{"formula": "delafossite CuTaN2", "measured": "optical gap = 1.5 eV (powder, diffuse reflectance)", "xc": "B3LYP", "theoretical smallest direct gap [eV]": 2.27, "theoretical electronic band gap Eg with SOC included [eV]": 1.92, "mass density [g/cc]": 8.86, "E_compound − E_competing phases [meV/atom]": 125}
{"formula": "orthorhombic Si2BAs", "sg": "Pna2_1", "xc": "DFT-r2SCAN", "theoretical smallest direct gap [eV]": 0.57}
{"formula": "Cs2SbBrCl5", "sg": "I41/amd", "xc": "HSEsol", "theoretical smallest direct gap [eV]": 0.73, "theoretical electronic band gap Eg with SOC included [eV]": 0.69, "mass density [g/cc]": 3.70, "E_compound − E_competing phases [meV/atom]": 2}
{"formula": "trigonal AlSiCN", "sg": "P3m1", "xc": "DFT-r2SCAN", "theoretical smallest direct gap [eV]": 0.84}
{"formula": "Y2ZrN2S2", "sg": "P2/c", "xc": "r2SCAN+rVV10", "theoretical smallest direct gap [eV]": 1.20}
{"formula": "cubic CaCu3Ge4O12", "sg": "Im-3", "xc": "DFT-HSE06", "theoretical smallest direct gap [eV]": 4.02}
{"formula": "hexagonal Be2SiON2", "sg": "P6_3mc", "xc": "DFT-r2SCAN", "theoretical smallest direct gap [eV]": 6.11}
{"formula": "orthorhombic NaY(CO3)2", "sg": "Pmc2_1", "xc": "DFT-HSE06", "theoretical smallest direct gap [eV]": 5.82, "mass density [g/cc]": 3.34, "E_compound − E_competing phases [meV/atom]": 23}
{"formula": "monoclinic YNiO2", "sg": "C2/m", "xc": "r2SCAN+U", "theoretical smallest direct gap [eV]": 2.41}
{"formula": "CuFeO(AsO4)", "sg": "C2/c", "xc": "DFT-HSE06", "theoretical smallest direct gap [eV]": 3.39, "theoretical electronic band gap Eg with SOC included [eV]": 3.36}
{"formula": "K2NiF4-type Ca2SiO4", "sg": "I4/mmm", "xc": "DFT-HSE06", "theoretical smallest direct gap [eV]": 6.94}
{"formula": "monoclinic Na6Li2Co5MnW6O28", "sg": "Cm", "xc": "DFT-HSE06", "theoretical smallest direct gap [eV]": 2.52, "mass density [g/cc]": 5.23, "E_compound − E_competing phases [meV/atom]": 75}